Computed values

hybrid DFT (HSE06) run on Al₃Pt₂ (space group P3̄m1), substitutional arsenic on the platinum site, 1-in-18 replacement finished: near-Fermi-level density of states (DOS, window half-width ≈ 0.4 eV) = 0.192 states/eV per atom
hybrid DFT (HSE06) run on Ga₂PtRhCa (space group P4/nmm), (1 0 0) facet, 6.4-Å-thick slab finished: theoretical VBM–CBM gap = 0.00 eV
DFT (LDA) run on Hf₅Ge₃ (space group P6₃/mcm), substitutional indium on the germanium site, 1-in-12 replacement (remark: doubtful: it includes the strain energy of another functional's geometry) finished: ΔE_sub = 1.70 eV
r2SCAN+rVV10 run on Li₂RbSbBr₆ (space group R3̄), substitutional tin on the antimony site, 1-in-4 replacement finished: ΔE_sub = -0.15 eV
hybrid DFT (HSE06) run on Pb₃SnZn₂Rh₈Fe₂ (space group I4/mmm) finished: theoretical VBM–CBM gap = 0.00 eV
HSE12s run on YRu4P2 (space group P42/mnm), (001) surface, 3.7 Å film finished: work function Φ = 4.33 eV
DFT-PBEsol run on FrAuSe (space group Cmcm) finished: cell volume per atom = 36.9 Å^3/atom
SevenNet-0 (machine-learned potential) run on CuZr₅Sb₃ (space group P6₃/mcm), neutral zirconium on the copper site, 36-atom host supercell, chemical potentials taken from the elemental phases finished: E_f = 1.42 eV
DFT (r2SCAN) run on Ag₂CsBr₃ (space group Cmcm) finished: unit cell dimension a = 10.58 angstrom, b-axis lattice constant = 13.56 angstrom, cell length c = 5.817 angstrom
hybrid DFT (HSE06) run on Al₂VTi₃N₂ (space group P3m1) (remark: doubtful: it includes the strain energy of another functional's geometry) finished: E_form = -1.16 eV/atom
r2SCAN+SOC run on PdPt₂ (space group I4/mmm) finished: near-Fermi-level density of states (DOS, window half-width ≈ 0.4 eV) = 1.413 states/eV per atom
HISS run on Au₂SiTe₄ (space group I4̄2m), (1 0 1) facet, 10.4-Å-thick slab finished: work function Φ = 5.41 eV
r2SCAN+SOC run on RuMg₃ (space group I4/mmm), neutral magnesium-site vacancy (site 3 of 3), 32-atom host supercell, Ru-rich regime (remark: doubtful: it includes the strain energy of another functional's geometry) finished: E_f = 1.23 eV
DFT (LDA) run on 3R-GaSe, substitutional scandium on the gallium site (site 2 of 2), 1-in-14 replacement (remark: doubtful: it includes the strain energy of another functional's geometry) finished: ΔE_sub = -0.80 eV
r2SCAN+D3(BJ) run on Ca2AlNbO6 (space group P21/c), (010) surface, 8.1 Å film finished: E_surf = 1.81 J m-2
r2SCAN+D3(BJ)-ATM run on Zn₃Cd₂Se₅ (space group R3m), (112̄0) facet, 4.1-Å-thick slab finished: CBM depth below vacuum = 3.46 eV
DD-RSH-CAM run on TlNO2 (space group P3121) finished: theoretical VBM–CBM gap = 4.04 eV
DFT (r2SCAN) run on Al₂Sc₃YN₆ (space group P3̄m1), neutral nitrogen-site vacancy (next to 3 Al and 3 Y), simulation box of 48 atoms finished: theoretical maximum gap around the Fermi energy = 0.503 eV, theoretical HOMO-LUMO gap = 0.000 eV
r2SCAN+D3(BJ) run on W3Mo2S7Se3 (space group Cm), sheet, 1 layer (remark: doubtful) finished: CBM depth below vacuum = 3.80 eV
hybrid DFT (HSE06) run on double perovskite PtCoLa₂O₆ finished: theoretical maximum gap around the Fermi energy = 3.537 eV, theoretical HOMO-LUMO gap = 3.537 eV, largest local magnetic moment (spin contribution) = 2.661 μ_B [measured: ordered moment = 2.8 μB (monoclinic double perovskite, for Co, 12 K, neutron powder diffraction)]
MS-B86bl run on AuTi₃C (space group Pm3̄m), substitutional boron on the carbon site, 1-in-8 replacement (remark: doubtful: it includes the strain energy of another functional's geometry) finished: ΔE_sub = 1.45 eV
revTPSS run on HfZrAl (space group P63/mmc) finished: cell volume per atom = 19.8 Å^3/atom
DFT-PBEsol run on GaSe₂, substitutional iodine on the selenium site (2-fold site) in a sheet, 1-in-48 replacement finished: M_tot per cell = 1 μ_B, largest local magnetic moment (spin contribution) = 0.178 μ_B
DFT (r2SCAN) run on Pt₂RbSe₃ (space group R3̄m), substitutional phosphorus on the selenium site, 1-in-12 replacement finished: ΔE_sub = 0.79 eV
hybrid DFT (HSE06) run on AlRu₂Nb (space group Fm3̄m), substitutional silver on the niobium site, 1-in-8 replacement finished: near-Fermi-level density of states (DOS, window half-width ≈ 0.4 eV) = 0.225 states/eV per atom
SevenNet-l3i5 (machine-learned potential) run on Zn₃Ag₄Zr₂ (space group Fmmm), (0 0 1) facet, 20.1-Å-thick slab finished: E_surf = 0.83 J m-2
hybrid DFT (HSE06) run on Zr₃O, (101̄0)-oriented film, about 8 Å thick, with nitrogen in place of the outermost oxygen (remark: doubtful: this k-mesh is coarse for a metal) finished: work function Φ = 3.03 eV
DFT (r2SCAN) run on Mg3Sc4Se8 (space group C2/m), Mn substituting for Mg (site 1 of 2), 1 in 6 finished: near-Fermi-level density of states (DOS, window half-width ≈ 0.4 eV) = 0.323 states/eV per atom, spin polarisation in the vicinity of the Fermi level = -1.51 %, M_tot per cell = 4.854 μ_B, largest local magnetic moment (spin contribution) = 4.438 μ_B
r2SCAN+rVV10 run on L10 RhV, (1 0 1) facet, 10.8-Å-thick slab (remark: doubtful: it includes the strain energy of another functional's geometry) finished: E_surf = 2.64 J m-2
DFT-PBEsol run on Fe₅Sb₄ (space group I4/m), (1 1 0) facet, 13.1-Å-thick slab finished: magnetization M = 1.00 Bohr magnetons per atom
hybrid DFT (HSE06) run on CoY₃Te (space group P2₁/m), (1 1 0) facet, 3.5-Å-thick slab finished: work function Φ = 2.68 eV
PET-MAD-S 1.6 (machine-learned potential) run on GaAl4PSb4 (space group Imm2) finished: E_form = -0.29 eV/atom